Computed values

zinc-blende InP (space group F-43m) was studied in PET-OMat-S (machine-learned potential), where its volume equals 26.5 Å^3/atom. Experiment gives InP (F-43m) a volume of 25.03 Å³/atom (diffraction).
ordered Hf0.5Zr0.5Ge0.5Si0.5O4 (space group I-4) was studied in DFT (PBEsol), where its volume equals 10.0 Å^3/atom.
The (0001) surface of ilmenite-type SnZnO3 (film thickness 9.4 Å) was studied in PBE+D3 (remark: doubtful: it includes the strain energy of another functional's geometry), where its γ_surf equals 0.98 J/m^2.
Within DFT (PBEsol), the (11-20) surface of ordered Ga0.8Al0.2P0.4As0.6 (space group R3m) (film thickness 3.9 Å) is found to have an ionization energy of 5.44 eV.
Within DFT (PBEsol), the Ge_Sb defect (site 2 of 5) in Al6Sb5As (space group Pm) (substitution level 1/10) is found to have an a of 7.388 angstrom, a b of 4.269 angstrom, a length of lattice vector c of 10.53 angstrom, a doped-site bond distance d_avg, averaged over the 4 nearest neighbours of 2.469 angstrom and a per-atom volume change ΔV/V0 of -1.871 %.
Within DFT (LDA), the (100) surface of SrPd2P2 (space group I4/mmm) (8.4 Å film) (remark: doubtful) is found to have an electronic density of states near the Fermi level (within about 0.2 eV) of 0.420 states/eV per atom.
Within DFT (PBEsol), the Ge_Si defect in CuZrSiAs (space group P4/nmm) (with 25% germanium and +2% equibiaxial strain parallel to (001) in the ordered crystal's frame) is found to have an a of 3.712 angstrom, a length of lattice vector c of 9.366 angstrom, a doped-site bond distance d_avg, averaged over the 8 nearest neighbours of 2.728 angstrom and a per-atom volume change ΔV/V0 of 0.338 %.
Ru2Cr2N (space group P4/mmm) was studied in r2SCAN+rVV10 (remark: doubtful), where its electronic density of states near the Fermi level (within about 0.4 eV) equals 1.070 states/eV per atom.